Computed values

We ran MACE-MPA-0 (machine-learned potential) on orthorhombic manganese telluride MnTe (Cmc21, orthorhombic) (under uniaxial strain of +0.8% in the [100] direction) and found that its mean atomic volume is 33 Å3/atom. As measured, unstrained MnTe (P63/mmc) has a volume of 25.20 Å³/atom (diffraction).
When tetragonal NbSrNO2 (P4mm, tetragonal) is calculated with PET-OMAD-S (machine-learned potential), the mean atomic volume is 14 Å3/atom.